Simulation summary

r²SCAN gives triclinic Cd3ZnBe2Te6 (No. 1) a hole effective mass mh* harmonically averaged over directions of 0.324 m0, a VRH shear modulus G of 22.13 GPa, an E_Hill of 57.37 GPa, a highest Γ-point phonon frequency of the simulation cell of 439.5 cm^-1, an E_mix (ref. BeCd2Te3 and BeZn2Te3, both Cc) of 4.525 meV atom⁻¹ and a Poisson's ratio (Voigt–Reuss–Hill average) of 0.296.
PBEsol+D3 gives trigonal Al2Mg2Se3Te2 (No. 164) a hole effective mass mh* harmonically averaged over directions of 0.812 m0.
MS1 gives orthorhombic CuAgLa2 (No. 38) a DOS within ~0.2 eV of EF of 0.872 states/eV per atom and an average electron speed at the Fermi level of 3.055 10⁵ m/s.
SevenNet-0 (machine-learned potential) predicts that tetragonal Pt8Co (No. 139) ((001) in-plane biaxial strain of +1.5%, no out-of-plane cell relaxation) has a lowest optical phonon frequency at Γ (imaginary shown as negative) of 37.72 cm^-1.
LDA (VWN) gives tetragonal Pd5YTe (No. 123) a DOS within ~0.2 eV of EF of 0.418 states/eV per atom.
PET-OMat-S (machine-learned potential) gives trigonal GaYN2 (No. 156) a bulk modulus of 120 GPa.
r²SCAN gives tetragonal AlGa2N3 (No. 119) (under an applied pressure of 10 GPa) a lowest optical phonon frequency at Γ (imaginary shown as negative) of 176.3 cm^-1, a lattice thermal conductivity (κxx + κyy + κzz)/3 at 300 K of 161.6 W/(m·K), a basal-plane (⊥ c) lattice thermal conductivity at T = 300 K of 184.0 W/(m·K) and an isotropic average of the lattice thermal conductivity tensor at 300 K in the absence of isotopic disorder of 181.9 W/(m·K).
GGA-PBEsol gives tetragonal SnIn (No. 123) a formation energy from the elements of 0.00 eV/atom.
mBEEF predicts that tetragonal OsLaSi3 (No. 107) has a mean atomic volume of 17.8 Å^3/atom.
GGA-PBEsol gives monoclinic Mg2BN2Cl (No. 15) a static relative permittivity of 8.8.
In the lab, V2O5 (Pmmn) at ambient pressure shows a volume of 12.65 Å³/atom (diffraction). optB86b-vdW gives triclinic V2O5 (No. 2) (under an applied pressure of 12 GPa) a mean atomic volume of 11.2 Å^3/atom.
mBJ gives trigonal SrSbAsO6 (No. 149) a calculated electronic band gap of 5.17 eV.
TASK predicts that tetragonal Al2Ga4Sb3As3 (No. 115) has an electron band mass of 0.09 m0.
r²SCAN predicts that BiSbNb2O8 (I-4) has a direction-averaged optical dielectric constant of 6.408, a long-wavelength refractive index n∞ averaged over polarisation directions of 2.531 and an extraordinary minus ordinary refractive index of -0.180.
r²SCAN gives tetragonal Ni3PdGe2 (No. 99) a formation energy from the elements of -0.31 eV/atom.
r²SCAN predicts that BaPdO3 (P63mc) has a mean atomic volume of 15.1 Å^3/atom.
rVV10 predicts that hexagonal VTe2 (No. 186) has a formation energy from the elements of -0.24 eV/atom.
SevenNet-l3i5 (machine-learned potential) predicts that cubic TaAlPbSrO6 (No. 216) has a Debye temperature from elastic constants of 482.6 K.
Experimentally, Cu2LiSi (Fm-3m) at ambient pressure has a volume of 12.04 Å³/atom (diffraction). LDA gives cubic Cu2LiSi (No. 225) (under an applied pressure of 5 GPa) a mean atomic volume of 10.7 Å^3/atom.
r2SCAN+D3(BJ) predicts that rhombohedral Al4Te2SeS (No. 160) has an electron band mass of 0.46 m0.
HSE06 gives cubic GaCoRuTi (No. 216) a formation energy from the elements of -0.67 eV/atom.
r²SCAN predicts that rhombohedral ordered ScSe0.5Te0.5 (No. 166) has a mean atomic volume of 22.9 Å^3/atom.
HSE06 gives monoclinic InAg4Au (No. 10) a mean atomic volume of 18.3 Å^3/atom.
GGA-PBEsol gives monoclinic AgCuFr2SO3 (No. 8) a formation energy from the elements of -0.70 eV/atom.